According to PBEsol+DMFT at 600 K with a fixed double counting, paramagnetic, Tm5Co2Ag [I4/mcm] (remark: 4f levels left out; 4f moments left out) has a paramagnetic DMFT band gap of 0.0 eV, a DFT+DMFT mass enhancement factor of 1.09, an electronic specific heat coefficient γ per formula unit from dynamical mean-field theory of 17.6 mJ/(mol K²), a max. local √⟨m_z²⟩ (DMFT) of 1.42 μB and a largest persistent on-site moment along one axis in the paramagnetic DMFT solution of 0.11 μB.

At the r2SCAN meta-GGA level, ordered Ge0.5Si0.5O2 [I-4] shows a cell volume per atom of 15.3 Å3/atom.

At the derived from DFT (r2SCAN) level, Tl4SI2 [Pbam] (start: r²SCAN) shows an energy gap Eg of the r²SCAN calculation used as input to G₀W₀ of 1.30 eV.

According to r2SCAN+rVV10, cubic Ca3AsN has a formation enthalpy of -1.32 eV atom⁻¹.

At the r2SCAN+DMFT at 600 K level, Bi2NiO6 [P42/mnm] shows a share of a single magnetic ion species in the poorer gap edge's states by dynamical mean field theory (DMFT) of 0.00 %.

According to r2SCAN meta-GGA, CoAl2 [Fd-3m] has a formation enthalpy of -0.39 eV atom⁻¹.

At the r2SCAN meta-GGA level, Li7Ti5O12 [C2/m] shows a highest magnetic moment on any atom of 0.65 μB, a Js of 0.00 T, an unsigned degree of spin polarisation at EF of 0.00 % and an energy of the lowest non-ferromagnetic order relative to the ferromagnetic state of -14 meV per magnetic atom.

At the r2SCAN meta-GGA level, the (130) surface plane of Mn2Rh [Cmcm] shows a work function of 3.94 eV.

At the r2SCAN meta-GGA level, the (101) surface plane of Ag2ZnGeTe4 [I-4] shows a surface formation energy of 0.29 J m⁻².

According to r2SCAN meta-GGA, KYBeF6 [P21/m] has a formation enthalpy of -3.89 eV atom⁻¹.

According to r2SCAN+rVV10, the (110) surface of RbLiPbO3 [P21/m] has a surface formation energy of 0.77 J m⁻².

According to HSE06 hybrid DFT, KLi2As [Pmmn] has a computed band gap of 1.37 eV.

According to r2SCAN+DMFT at 600 K with a fixed double counting, Fe3NiSi [R-3m] (double counting: fixed, bands: r2scan, kelvin: 600) has a magnetic-ion contribution to the states at the poorer edge of the DMFT gap (0 if there is no gap or a wide band sets it) of 0.00 % and a DMFT average long-lived local moment per Fe atom of 1.61 μB.

According to r2SCAN meta-GGA, Ba2FeUO6 [Fm-3m] has a bulk modulus K of 145 GPa.

According to r2SCAN meta-GGA, Co21Ge2B6 [Fm-3m] has a shear modulus μ of 89 GPa and a Young's modulus of 236 GPa.

According to RPBE, ZrNb3C4 [R-3m] (compare: mixture) has a V0 (RPBE) of 11.83 Å3/atom and an energy of formation E_f at the RPBE level of -0.592 eV atom⁻¹.

According to HSE06 hybrid DFT, Li2VF6 [P42/mnm] has a magnetization M of 0.11 μ_B/atom.

At the r2SCAN meta-GGA level, NaBiTi2O6 [R3] shows a computed band gap of 3.09 eV. When Bi0.5Na0.5TiO3 (rhombohedral perovskite, R3c) is measured, the band gap is 3.07 eV (powder, UV-vis absorption).

At the HSE06 hybrid DFT level, CaCr3O(PO4)3 [P21/m] shows a computed band gap of 3.40 eV.

According to r2SCAN meta-GGA, ordered Sr0.5Ca0.5H2 [P21/m] has a relative mass loss Δm/m0 for the first H2 release step of 2.30 %.

At the r2SCAN+U level, SrNi4O8 [R-3m] shows a cell volume per atom of 12.8 Å3/atom.

At the r2SCAN meta-GGA level, TaCu2 [P6/mmm] shows a cell volume per atom of 13.4 Å3/atom.

At the r2SCAN meta-GGA level, the (010) surface of Mn2Al13 [P-1] shows a surface formation energy of 1.06 J m⁻².

According to r2SCAN meta-GGA, TiVGaN [P-3m1] has a volumetric mass density of 6.21 g/cm^3, a formation energy ΔEcp relative to the most competing phases of 37 meV per atom, a cohesive energy of 5.34 eV atom⁻¹ and a N(EF) of 0.45 per eV per atom.

According to r2SCAN meta-GGA, defect chalcopyrite CdGa2S4 [I-4] has a volumetric mass density of 3.95 g/cm^3, a formation energy ΔEcp relative to the most competing phases of -30 meV per atom and a cohesive energy of 3.50 eV atom⁻¹. Experiment gives it a density of 4.03 g/cm³ (defect chalcopyrite).

At the r2SCAN meta-GGA level, CaGe2 [P-3m1] shows a magnetization M of 0.00 μ_B/atom.

According to r2SCAN+U, ZnVO3 [C2/c] (remark: the magnetic order is undecided) has a magnetization M of 0.20 μ_B/atom.

At the HSE06 hybrid DFT level, ordered TlTe0.5S1.5 [Pnma] shows a computed Eg (direct) of 1.91 eV. Experimentally, it has a smallest direct gap of 1.61 eV (UV/Vis/NIR absorption).

According to r2SCAN+U, Bi3V16O32 [P1] (remark: the magnetic order is undecided) has a highest magnetic moment on any atom of 1.39 μB, a Js of 0.46 T and an energy of the lowest non-ferromagnetic order relative to the ferromagnetic state of 1 meV per magnetic atom.

According to r2SCAN meta-GGA, the (110) surface plane of Mo3Ir [Pm-3n] has a work function of 4.30 eV.

According to r2SCAN meta-GGA, Sc5SbTe5 [Cm] (NM calculation) has a cell volume per atom of 27.4 Å3/atom.

At the r2SCAN meta-GGA level, Mn5Ga [Cmmm] shows a shear modulus μ of 54 GPa and a Young's modulus of 132 GPa.